DFT results

Within DFT (r2SCAN), intermetallic Ta<sub>2</sub>W<sub>5</sub> in C2/m, No. 12 is found to have a ΔE<sub>f</sub> of -0.1 eV per atom.
The (100) face of AsSc<sub>3</sub>Te in P2<sub>1</sub>/m, No. 11 (6.4-Å-thick slab) was studied in DFT (LDA) (remark: doubtful: it includes the strain energy of another functional's geometry), where its γ<sub>surf</sub> equals 1.2 J m-2.
Ga substituting for Ge in CuTiGe in I4/mmm (1 in 18) was studied in hybrid DFT (HSE06), where its ΔE<sub>sub</sub> equals 0.6 eV.
Cd<sub>2</sub>SSeTeZn in Cm, No. 8 was studied in DFT (r2SCAN) (remark: doubtful: the gap is so narrow that the bands may be inverted), where its direction-averaged hole mass m<sub>h</sub> (harmonic mean) equals 0.211 mₑ.
The Sc<sub>Zr</sub> defect (site 4 of 4) in zirconium telluride Zr<sub>5</sub>Te<sub>6</sub> in P-3m1, No. 164 (1 of 15 replaced) was studied in DFT-PBEsol, where its D(E) averaged from about 0.4 eV below to about 0.4 eV above E<sub>F</sub> equals 0.596 states/eV per atom.
The (100) face of intermetallic Hf<sub>2</sub>Ga<sub>2</sub>Al in Fdd2, No. 43 (7.0-Å-thick slab) was studied in DFT (r2SCAN), where its D(E) averaged from about 0.2 eV below to about 0.2 eV above E<sub>F</sub> equals 0.605 states/eV per atom.
The Bi<sub>Cd</sub> defect in wurtz-stannite Ag<sub>2</sub>CdGeS<sub>4</sub> (1 of 4 replaced) was studied in hybrid DFT (HSE06), where its calculated largest energy gap near the Fermi level equals 0.930 eV, its calculated energy gap between occupied and unoccupied states equals 0.863 eV, its total magnetization of the cell equals 1 Bohr magnetons and its highest spin moment of any atom equals 0.309 Bohr magnetons. Measurements on undoped Ag2CdGeS4 (Pna21) find a band gap of 2.32 eV (UV/vis/NIR diffuse reflectance).
intermetallic Pt<sub>3</sub>Ag in R-3m, No. 166 was studied in DFT (r2SCAN), where its cell parameter a equals 2.766 Å, its length of lattice vector c equals 28.35 Å, its ρ equals 18.38 g/cm3, its mean nearest-neighbor separation equals 2.766 Å and its closest atom–atom distance equals 2.766 Å.
The (001) surface of Au4Al in P213 (6.9 Å film) was studied in N12, where its E<sub>vac</sub> − E<sub>F</sub> equals 4.6 eV.
Within HSE12, the (11-20) surface of BaIrGa2 in R-3m (4.3 Å film) is found to have a calculated band-gap energy of 0.0 eV.
the gold indium antimonide Au<sub>3</sub>InSb<sub>2</sub> in I4/mmm, No. 139 was studied in N12-SX, where its calculated band-gap energy equals 0.0 eV.
The (001) face of PtSbTe in P2<sub>1</sub>3, No. 198 (13.1-Å-thick slab) was studied in rev-vdW-DF2, where its calculated band-gap energy equals 0.0 eV.